DFT results

With optB88-vdW, we obtain for Ga2AlN3 in No. 71 (uniaxially strained by +1% along [001]) (remark: doubtful) a mean electron effective mass of 0.28 m_e.

With PBEsol, we obtain for TaSF2 in P4/mmm (-1% biaxial strain in the (001) plane) a volume of 18.8 Å³/atom.

With PBEsol+D3(BJ), we obtain for Ga3P2As in P3m1 a volume of 20.9 Å³/atom.

Calculations on SrMgF4 in No. 31 with LDA yield a mean electron effective mass of 0.50 m_e.

Calculations on a sheet of Hf2Ti2S4TeSe3 (-0.75% uniaxial strain along a shortest lattice vector) with revPBE (remark: doubtful) yield an electron affinity of 5.26 eV.

With GFN1-xTB (tight binding), we obtain for Sn3Si5Ge8 in Cm (Cm order with 54% unlike pairs) an energy relative to the Cm order with 50% unlike pairs of -4.984 meV/atom.

Calculations on NaLiNb2O6 in No. 146 (under biaxial strain of +3.6% in the (0001) plane) with rev-vdW-DF2 (remark: doubtful: the k-points may have missed a band edge, or a crossing of bands) yield a mean electron effective mass of 1.14 m_e.

Calculations on ZrSi7C8 in P3m1 with PBE yield a volume of 11.2 Å³/atom.

Calculations on a two-dimensional crystal of In3Al2GaSe6 with WC (remark: doubtful) yield an electron affinity of 4.30 eV.

With WC, we obtain for CdZnS2 in No. 186 (under biaxial strain of +2% in the (10-10) plane) a hole mass (harmonic mean over directions) of 0.364 m_e, an energy relative to the unstrained cell of 5.556 meV/atom and a mean in-plane stress, positive in tension of 2.135 GPa.

With SevenNet-0 (machine-learned potential), we obtain for Pd3Sn in No. 187 (under biaxial strain of +2.4% in the (0001) plane) an energy relative to the unstrained cell of 3.540 meV/atom and a mean in-plane stress, positive in tension of 1.210 GPa.

Calculations on FeNiBi2O8 in Imm2 with r2SCAN yield a net magnetic moment of 0.49 μB/atom.

Calculations on SnSi11 in No. 21 (under biaxial strain of +0.75% in the (001) plane) with GFN1-xTB (tight binding) yield a theoretical band gap of 0.00 eV.

Calculations on FeCoPdNi in No. 47 with PBEsol yield a net magnetic moment of 1.39 μB/atom. In experiments on Fe0.25Co0.25Ni0.25Pd0.25 (alloy, Fm-3m), the saturation moment per atom is 1.478 μB (magnetization isotherm at 50 K).

With PBEsol, we obtain for InGaAl2Sb4 in Pm (-1.5% uniaxial strain along [001]) an energy relative to the unstrained cell of 1.536 meV/atom and a uniaxial stress, positive in tension of -1.058 GPa.

With PBEsol, we obtain for Fe4STe3 in Pmm2 (+2% biaxial strain in the (100) plane) (remark: doubtful) a longest distance from Te to its first shell of neighbours of 2.561 Å and a strain normal to the (100) plane of -0.815 %.

With PBE, we obtain for NbRu3O8 in No. 65 a volume of 11.0 Å³/atom.

Calculations on Ba2HgB2O6 in No. 166 (at a pressure of 5 GPa) with PBE yield a change in volume of -5.984 %.

With PET-OMAD-S (machine-learned potential), we obtain for MoRu11 in No. 155 (remark: without LO-TO splitting) a highest zone-center phonon frequency of 262 cm-1.

With RPBE, we obtain for NiCu in No. 187 (remark: doubtful) a density of states within about 0.2 eV of the Fermi level of 0.838 states/eV per atom.

Calculations on PtCo5Pd2 in No. 156 with MACE-MPA-0 (machine-learned potential) yield an elastic constant C44 of 42.46 GPa.

With PET-OMat-S (machine-learned potential), we obtain for CoPdGeSi in No. 6 a lowest optical phonon at the zone centre (negative if imaginary) of 107.6 cm⁻¹.

With PBEsol, we obtain for a sheet of CuO (+1.2% uniaxial strain in its plane, at right angles to a shortest lattice vector) (remark: doubtful) an energy relative to the unstrained cell of 0.673 meV/atom.

With PBE+D3(BJ), we obtain for beta-ZrNCl (remark: without LO-TO splitting) a highest zone-center phonon frequency of 608 cm-1. As measured, it has a highest zone-centre phonon of 601 cm⁻¹ (Raman scattering).

Calculations on Ga4Sb3As in No. 215 with LDA yield a volume of 26.4 Å³/atom.

With PBEsol, we obtain for CdIn2HfO6 in No. 187 a theoretical band gap of 0.00 eV.

With MACE-MPA-0 (machine-learned potential), we obtain for AuGaS2 in No. 156 a volume of 22.5 Å³/atom.

Calculations on Sn3GeSi2N8 in Pm with PET-OMAD-S+D3(BJ) (machine-learned potential) yield a lowest optical phonon at the zone centre (negative if imaginary) of -65.47 cm⁻¹.

With PBEsol, we obtain for NaGaH4 in No. 137 a density of 2.189 g/cm³, a lattice constant a of 4.889 Å and a lattice constant c of 6.141 Å.

With HSE06, we obtain for Cs2AgBiBr6 in No. 225 (under biaxial strain of -2.4% in the (001) plane) a theoretical smallest direct gap of 3.203 eV. Experiment gives Cs2AgBiBr6 (Fm-3m) a smallest direct gap of 2.5 eV (film, optical absorption).

With PET-OMat-S (machine-learned potential), we obtain for Ba4Y2ScGaSe10 in No. 8 (remark: without LO-TO splitting) a highest zone-center phonon frequency of 311 cm-1.

With rigid-ion Morse (force field), we obtain for Ba2ZrTiO6 in No. 123 (initial structure: P4mm) an energy relative to the P4/mmm structure of 0.00 meV/atom.